NiCa$_2$P [Amm2, #38]
functional: r2SCAN
resistivity at 300 K: 77 μΩ cm

Sc2NbSiO7 [Cm], on the lattice of Sc2NbVO7
functional: r2SCAN
mean distance to the nearest neighbour: 1.829 Å
mean distance from the Si site to its 5 nearest neighbours: 1.858 Å

Al$_2$S$_2$ClBr [Cm, #8], (010)-plane biaxial strain: -1.2%
functional: rVV10
energy relative to the unstrained cell: 1.016 meV/atom
mean in-plane stress, positive in tension: -0.472 GPa

ZrLu$_2$P$_3$ [I4/mmm, #139]
functional: PBEsol
remark: doubtful: it relaxed to a cell whose proportions differ from the given one's by over 8%
volume: 19 Å³ per atom

Zn2STe [R3m], +1.8% shear strain between [0001] and [1-100]
functional: DD-r2SCANH
calculated band gap: 1.6 eV
lab value: unstrained ZnS0.5Te0.5 (alloy): band gap = 2.36 eV

MgBePb2P4 [I-4]
functional: PET-OMAD-S (machine-learned potential)
formation energy: 0.0 eV per atom

Hg$_3$MgS$_2$Te$_2$ [Pm, #6], (001)-plane biaxial strain: -0.8%
functional: SevenNet-l3i5 (machine-learned potential)
lowest optical phonon at the zone centre (negative if imaginary): 12.42 cm⁻¹

AgCuN2 [C2/m]
functional: SOGGA
density of states within about 0.2 eV of the Fermi level: 0.517 states/eV per atom
mean Fermi velocity: 3.491 10⁵ m/s
Drude plasma energy (mean over directions): 4.378 eV
resistivity times mean free path, ρλ (mean over directions): 11.18 10⁻¹⁶ Ω m²

Ni$_2$VSi$_3$ [P$\bar{4}$m2, #115]
functional: HSE06
lowest optical phonon at the zone centre (negative if imaginary): 164.4 cm⁻¹

SnGe$_2$Si [Pmm2, #25]
functional: LDA
volume: 24 Å³ per atom

B2 TiCo [Pm-3m], +3% biaxial strain in the (110) plane
functional: MEAM (force field)
volume: 13 Å³ per atom

V$_2$SiO$_5$ [I4$_1$/amd, #141]
functional: r2SCAN
lattice constant a: 5.362 Å
lattice constant c: 12.42 Å
density: 3.906 g/cm³
mean distance to the nearest neighbour: 1.769 Å
shortest distance from O to its first shell of neighbours: 1.622 Å
longest distance from O to its first shell of neighbours: 2.051 Å

ZrRb$_2$Cl$_4$Br$_2$ [I4/m, #87]
functional: PBEsol
bulk modulus: 10 GPa

LiNbCu4 [F-43m]
functional: r2SCAN
volume: 13 Å³ per atom

BeZn3S4 [Amm2]
functional: r2SCAN
formation energy: -1.0 eV per atom

Zr$_2$HfAs$_4$ [I$\bar{4}$2d, #122]
functional: PET-OMAD-S (machine-learned potential)
volume: 19 Å³ per atom

Pt$_2$Nb [Immm, #71]
functional: PBEsol
formation energy: -0.7 eV per atom

Hf$_2$SiAs$_3$ [P$\bar{4}$m2, #115]
functional: N12-SX
calculated band gap: 0.0 eV

Zn$_3$Au$_2$CuPd$_6$ [Cmmm, #65], P = 20 GPa
functional: LDA (VWN)
density of states within about 0.4 eV of the Fermi level: 0.275 states/eV per atom

C40 VSi$_2$
functional: rSCAN
remark: doubtful: it includes the strain energy of another functional's geometry
formation energy: -0.4 eV per atom
lab value: formation enthalpy = -112.4 kJ/mol (powder, high-temperature calorimetry)

PSeCl [P3m1]
functional: LDA
formation energy: -0.3 eV per atom

PdBaSi$_2$Ge [Fmm2, #42]
functional: BLYP
volume: 23 Å³ per atom

Cd$_4$ZnBeSe$_6$ [Cm, #8]
functional: r2SCAN+SOC
volume: 25 Å³ per atom

Sc$_2$O [P6$_3$mc, #186]
functional: r2SCAN+D3(BJ)
formation energy: -2.1 eV per atom